{"compound": "SrGa2O4", "space_group": "P21", "method": "r2SCAN", "atomic volume [Å3/atom]": 14.5, "measured": "SrGa2O4 (P21/c): volume = 14.42 Å³/atom (diffraction)"}
{"compound": "MoNbCsTe4", "space_group": "Pbcm, No. 57", "system": "temperature: 600, bands: hse06, carriers: holes, doping: 19", "method": "phonons at Γ and the response to a field (r2SCAN)", "static permittivity entered in the AMSET transport calculation": 13.3, "effective phonon energy for polar optical scattering [meV]": 10}
{"compound": "SiAs4S4", "space_group": "I-4, No. 82", "method": "r2SCAN+rVV10", "shear elastic modulus [GPa]": 12, "elastic modulus (E) [GPa]": 30}
{"compound": "TlRb2P7", "space_group": "P1, No. 1", "system": "(1 2 1)-oriented surface", "method": "r2SCAN+rVV10", "surface energy per unit area [J m-2]": 0.26}
{"compound": "ZnMgS2", "space_group": "I-42d, No. 122", "system": "temperature: 300", "method": "r2SCAN", "phonon thermal conductivity along the c axis at 300 K from r2SCAN Boltzmann transport calculations [W/mK]": 15.43}
{"compound": "manganese difluoride (MnF2)", "space_group": "I4/m, No. 87", "system": "temperature: 300", "method": "Boltzmann equation in PET-OMat, on a structure that the potential relaxed and DFT didn't", "mean LTC at 300 K (phonon Boltzmann equation, machine-learned force field) [W/mK]": 3.67, "highest principal lattice thermal conductivity at 300 K from the Peierls–Boltzmann equation with a machine-learned force field [W/mK]": 7.15, "lattice thermal conductivity along the least conductive direction at 300 K (BTE, machine-learned potential) [W/mK]": 1.92, "ratio of maximum to minimum directional lattice thermal conductivity at 300 K from the Boltzmann transport equation with a machine learning interatomic potential": 3.72, "directionally averaged lattice thermal conductivity κ_L of the isotopically pure crystal at 300 K from the phonon BTE with an ML potential [W/mK]": 3.67, "average fractional linewidth Γ/ω at T = 300 K from the phonon BTE with an ML potential [%]": 3.35, "measured": "MnF2 (P42/mnm): thermal conductivity = 7.7 W/(m K) (single crystal, along a, 300 K)"}
{"compound": "SrGe2O5", "space_group": "Pnma, No. 62", "method": "AMSET (on r2SCAN's bands)", "electron drift mobility in the photodiode [cm²/(V s)]": 30.9, "μ_p in the photodiode [cm²/(V s)]": 0.3}
{"compound": "RuTa2KTe3", "space_group": "P2_1/m, No. 11", "method": "vdW-DF3-opt2", "heat of formation [eV atom⁻¹]": -0.51}
{"compound": "SnZrSi2Se6", "space_group": "P-31c, No. 163", "system": "start: r²SCAN, carriers: holes", "method": "G₀W₀@r2SCAN, with spin-orbit coupling where it matters, at 300 K", "hole DOS effective mass (G0W0) [m0]": 5.26}
{"compound": "AlScTeO6", "space_group": "P312, No. 149", "method": "HSE06", "calculated smallest valence-to-conduction band separation at the same k-point [eV]": 5.30}
{"compound": "RbTlVO3", "space_group": "P21/m", "method": "r2SCAN+U", "shear elastic modulus [GPa]": 9, "elastic modulus (E) [GPa]": 26}
{"compound": "Tl2SrTiSe4", "space_group": "P21212", "system": "(001) surface", "method": "r2SCAN+rVV10", "surface energy per unit area [J m-2]": 0.33}
{"compound": "Ir2NiKS6", "space_group": "P-31m, No. 162", "method": "r2SCAN", "atomic volume [Å3/atom]": 23.8}
{"compound": "magnesium germanium diarsenide (MgGeAs2)", "space_group": "I-42d, No. 122", "method": "r2SCAN+rVV10", "magnetic moment per atom [μ_B/atom]": 0.00}
{"compound": "Be5MgAs2Se3", "space_group": "Imm2, No. 44", "method": "r2SCAN+rVV10", "calculated smallest valence-to-conduction band separation at the same k-point [eV]": 1.56}
{"compound": "Ag2Te3", "space_group": "R-3m, No. 166", "method": "r2SCAN", "density ρ [g/cm^3]": 7.68, "formation energy with respect to competing phases [meV/atom]": 81, "E_coh per atom [eV atom⁻¹]": 2.49, "DOS at the Fermi level [per eV per atom]": 0.54}